Computed values

In2AlP3 (I-4m2) by r²SCAN (remark: doubtful: it includes the strain energy of another functional's geometry) -> E_f -0.48 eV/atom
HfSnO4 (Cmmm), biaxially strained by +2.4% in the (001) plane by PBE -> strain energy 13.70 meV atom⁻¹, mean in-plane stress (negative in compression) 7.110 GPa
Ca3AsSb (Pmm2), (001) plane strained biaxially by +2%, remaining dimensions unchanged by LAK -> strain energy 7.101 meV atom⁻¹, mean in-plane stress (negative in compression) 1.430 GPa
C, sheet, +2% uniaxial strain in its plane, at right angles to a shortest lattice vector by r²SCAN (remark: doubtful: the k-mesh, or the interpolation on it, may be too coarse) -> strain energy 9.467 meV atom⁻¹, uniaxial stress (tension positive) 6.624 N/m
gamma-Si3N4 (Fd-3m) by vdW-DF-cx (remark: doubtful: it includes the strain energy of another functional's geometry) -> E_f -1.32 eV/atom; vs lab value: formation enthalpy = -776 kJ/mol, or -1.149 eV/atom (powder, oxide melt drop solution calorimetry)
Mg2HfSiO6 (R3) by mBJ (remark: doubtful) -> directionally averaged hole effective mass (harmonic mean) 3.266 mₑ
NiAl (R-3m), -1.6% uniaxial strain parallel to [1-100] by PBE -> electronic DOS in a window of about ±0.2 eV centered on the Fermi energy 0.402 states/eV per atom, mean carrier speed at the Fermi energy 6.275 10⁵ m/s
In4TeSe2S (P3m1) by LDA (remark: without LO-TO splitting) -> ω_max(Γ) 252 cm^-1
Co3Pt2Cu3 (P-4m2), +2.25% uniaxial strain along [001] by PBEsol -> electronic DOS in a window of about ±0.2 eV centered on the Fermi energy 1.065 states/eV per atom, spin polarization around the Fermi energy -62.80 %, maximum local spin moment 1.756 Bohr magnetons, strain energy 2.461 meV atom⁻¹, tension-positive uniaxial stress 3.377 GPa
V4N (Pm-3m) by PBEsol -> E_f -0.56 eV/atom
Ga (Cmce), -1.6% uniaxial strain along [010] by PBEsol -> maximum distance from Ga to its first-shell neighbors 2.774 Å, average lateral strain 0.441 %
NaSb (P4/mmm) by PW91 -> electronic DOS in a window of about ±0.2 eV centered on the Fermi energy 0.306 states/eV per atom, mean carrier speed at the Fermi energy 11.68 10⁵ m/s
ordered Cd0.5Zn0.5S (P-4m2) by LDA -> volume 21.2 Å3/atom
PbGeO2 (Cmc21) by LDA -> electron band mass 0.31 mₑ
RbMnTiF7 (Cmcm) by PBE+U -> net magnetization 0.50 μB per atom
hexagonal MgB2 by PBE -> E_f -0.13 eV/atom; vs lab value: formation enthalpy = -13.3 kcal/mol (298 K)
Ca3In2As4 (Pnnm), -1.5% biaxial strain in the (010) plane by PBEsol (remark: doubtful) -> strain energy 3.992 meV atom⁻¹
Ag3CdNiSe4 (P-43m), ferromagnetically ordered by PBE -> lattice parameter a 6.108 Å, density ρ 5.907 g/cm^3, average distance from each atom to its closest neighbor 2.567 Å
YSc2N3 (P-3m1) by PBEsol -> E_f -1.98 eV/atom
SnCdO2 (Cm), ordered Cm structure with 33% unlike-atom pairs by revPBE+D3(BJ) (remark: doubtful: it includes the strain energy of another functional's geometry) -> E_f -1.04 eV/atom
HfCo6Ge3Si3 (P-6m2) by PET-OMat-S (machine-learned potential) -> VRH shear modulus G 109.3 GPa, Young's modulus (Voigt–Reuss–Hill average) 274.1 GPa, c11 314.3 GPa, c12 98.97 GPa, c13 100.4 GPa, c33 464.5 GPa
Ni3In2PBr (R3m) by LDA -> volume 15.8 Å3/atom
Pb2HfTiO6 (Pmm2), biaxially strained by -0.5% in the (001) plane by PBEsol -> strain energy 0.437 meV atom⁻¹, mean in-plane stress (negative in compression) -1.029 GPa
PbSiCSn, 2D form by PW91 (remark: doubtful) -> workfunction 4.40 eV
TaCr3Si4 (R3) by PBEsol -> electronic DOS in a window of about ±0.2 eV centered on the Fermi energy 0.875 states/eV per atom
KYCo2O6 (P4/mmm) by PBEsol -> electronic DOS in a window of about ±0.2 eV centered on the Fermi energy 0.675 states/eV per atom, spin polarization around the Fermi energy -44.52 %, maximum local spin moment 1.363 Bohr magnetons
Fe5Pt2Ni4Ag (Pmm2), +1.5% shear strain between [010] and [001] by vdW-DF2 -> net magnetization 1.39 μB per atom
GaAl2AsSb2 (P3m1) by PBE -> c13 26.39 GPa, c33 108.8 GPa, c44 28.07 GPa, Poisson's ratio (Voigt–Reuss–Hill average) 0.250, hardness (Vickers, empirical estimate) 4.823 GPa, longitudinal sound speed in the polycrystalline material 4.666 km/s
CrAlO2Cl2 (Pmm2) by SCAN -> maximum local spin moment 2.727 Bohr magnetons
Li3Te4TaO12 (P1) by PBEsol -> directionally averaged hole effective mass (harmonic mean) 2.602 mₑ
WP (Fm-3m), at 2.5 GPa by RPBE (remark: doubtful: it includes the strain energy of another functional's geometry) -> ΔH relative to the WC structure type 804.1 meV atom⁻¹
CuGaAsCl (I212121) by PBE (remark: doubtful: the gap is so narrow that the bands may be inverted) -> directionally averaged hole effective mass (harmonic mean) 0.992 mₑ